Calculated properties

TiNi2Pt (space group P4/mmm), +3% biaxial strain in the (001) plane; PET-MAD-S 1.6 (machine-learned potential); volume 13.1 Å³ per atom
MgHf4TiNi6 (space group Imm2), +0.5% biaxial strain in the (001) plane; r2SCAN meta-GGA; volume 15.2 Å³ per atom
Cs2SnF2Br2Cl2 (space group Fmmm); DFT (PBEsol); volume 30.8 Å³ per atom
Sc4SbTe3 (space group Pmmm); MACE-MPA-0 (machine-learned potential); volume 25.7 Å³ per atom
Ge2Si3C2 (space group R3m), 1.5 GPa; r2SCAN meta-GGA; volume 14.8 Å³ per atom
RbVOI4 (space group C2/m); r2SCAN+D3(BJ); volume 32.7 Å³ per atom
wurtzite cadmium oxide, +1% strain applied along the [11-20] axis; PET-OMat-S (machine-learned potential); volume 17.1 Å³ per atom [measured: unstrained CdO (Fm-3m): volume = 12.94 Å³/atom (diffraction)]
Cu3Mo13 (space group Amm2); HSE06 hybrid DFT; volume 14.9 Å³ per atom
NiCoGe (space group P6_3/mmc); DFT (PBEsol); volume 11.3 Å³ per atom
LiAlSiGeO6 (space group P2), -0.5% (010) biaxial strain; PET-OMat-S (machine-learned potential); volume 14.2 Å³ per atom
IrInS4 (space group P2/m); PBE0; volume 19.3 Å³ per atom
ordered In0.125Ga0.875Se0.625S0.375 (space group P3m1), 4.5 GPa; rev-vdW-DF2; volume 21.9 Å³ per atom
alpha-strontium metasilicate (space group C2/c); rigid-ion Morse (force field); volume 15.4 Å³ per atom [measured: volume = 14.92 Å³/atom (293 K, diffraction)]
Li2TiBr6 (space group P-31m); rev-vdW-DF2; volume 25.2 Å³ per atom
Bi2S2Te (space group I4/mmm); r2SCAN+D4; volume 27.4 Å³ per atom
Zr4MoN5 (space group R-3m); r2SCAN meta-GGA; volume 11.7 Å³ per atom
Sb4Te3 (space group R-3m), -1.2% strain applied along the [0001] axis; rev-vdW-DF2; volume 32.0 Å³ per atom [measured: unstrained Sb4Te3 (R-3m): volume = 31.50 Å³/atom (293 K, diffraction)]
Hg2Ga2S3Se (space group R3m); r2SCAN+D3(BJ); volume 25.7 Å³ per atom
TiNi2Pd (space group P4/mmm); r2SCAN meta-GGA; volume 12.6 Å³ per atom
PdCu6Ge (space group P-6m2); MS1; volume 12.1 Å³ per atom
HfPtGe (space group P6_3mc); PET-MAD-S 1.6 (machine-learned potential); volume 17.7 Å³ per atom
Ti5Pd2NiSi8 (space group Pm); PET-OMat-S (machine-learned potential); volume 14.6 Å³ per atom
LaYSbBi (space group R3m), -1% uniaxial strain along [11-20]; r2SCAN meta-GGA; volume 33.2 Å³ per atom
Sc5FeTe4 (space group I4/m), 0.5 GPa; BEEF-vdW; volume 25.0 Å³ per atom
W2Ir3Co3 (space group P-6m2), -1.5% (11-20) biaxial strain; DFT (PBEsol); volume 12.7 Å³ per atom
spinel zinc gallate, +0.8% strain applied along the [001] axis; vdW-DF3-opt1; volume 10.5 Å³ per atom
CaAl2SnO6 (space group P-3m1); HSE06+D3; volume 11.2 Å³ per atom
beta1-Cu3Al (space group Fm-3m); WC; volume 12.0 Å³ per atom
Pt3AuZn4 (space group P4/mmm), +1% strain applied along the [100] axis; MACE-MPA-0 (machine-learned potential); volume 15.0 Å³ per atom
Ti2Nb2MoNi (space group P4mm), +1.5% (110) biaxial strain; SevenNet-l3i5 (machine-learned potential); volume 16.2 Å³ per atom
ordered Cu3VS2Te0.5Se1.5 (space group Cm), +0.5% (001) biaxial strain; SevenNet-0+D3(BJ) (machine-learned potential); volume 20.1 Å³ per atom
C14H8ClNO2 (space group P2_12_12_1), 4.5 GPa; SCAN+rVV10 (remark: doubtful: the cell isn't fully relaxed); volume 8.5 Å³ per atom [measured: C14H8ClNO2 (P212121) at ambient pressure: volume = 10.99 Å³/atom (294 K, diffraction)]